When MgZn3O4 (Pmn21, #31) is calculated with r²SCAN (remark: without LO-TO splitting), the highest optical phonon frequency at Γ is 570 cm⁻¹.
When Ag5F7 (P-1, #2) is calculated with r²SCAN (remark: has imaginary modes; without LO-TO splitting), the highest optical phonon frequency at Γ is 386 cm⁻¹.
When Ca3IrO6 (R-3, #148) is calculated with r²SCAN (remark: without LO-TO splitting), the highest optical phonon frequency at Γ is 729 cm⁻¹.
We ran r2SCAN+rVV10 on CoC4N2H4Cl2 (Cmmm, #65) (remark: has imaginary modes; without LO-TO splitting) and found that its highest optical phonon frequency at Γ is 3244 cm⁻¹.
When BiMnGeO5 (C2/c, #15) is calculated with r2SCAN+U (remark: has imaginary modes; without LO-TO splitting), the highest optical phonon frequency at Γ is 798 cm⁻¹.
We ran r²SCAN on Sr3Ta2O8 (R-3m) (remark: has imaginary modes; without LO-TO splitting) and found that its highest optical phonon frequency at Γ is 902 cm⁻¹.
We ran r2SCAN+rVV10 on C12H10Cl2HgN2O4 (P-1, #2) (remark: without LO-TO splitting) and found that its highest optical phonon frequency at Γ is 3193 cm⁻¹.
We ran r²SCAN on delta-diyttrium trisulfide (remark: without LO-TO splitting) and found that its highest optical phonon frequency at Γ is 363 cm⁻¹.
We ran r2SCAN+rVV10 on KSrBiCl6 (P-31c, #163) (remark: without LO-TO splitting) and found that its highest optical phonon frequency at Γ is 249 cm⁻¹.
When BT2 (BaTi2O5) (C2, #5) is calculated with r²SCAN (remark: without LO-TO splitting), the highest optical phonon frequency at Γ is 885 cm⁻¹. As measured, it has a highest zone-centre phonon of 881.5 cm⁻¹ (confocal Raman).
We ran r²SCAN on RbTl2Zn2F7 (I4/mmm) (remark: without LO-TO splitting) and found that its highest optical phonon frequency at Γ is 389 cm⁻¹.
When Ba2FeSbO6 (Fm-3m) is calculated with r2SCAN+U (remark: without LO-TO splitting), the highest optical phonon frequency at Γ is 707 cm⁻¹.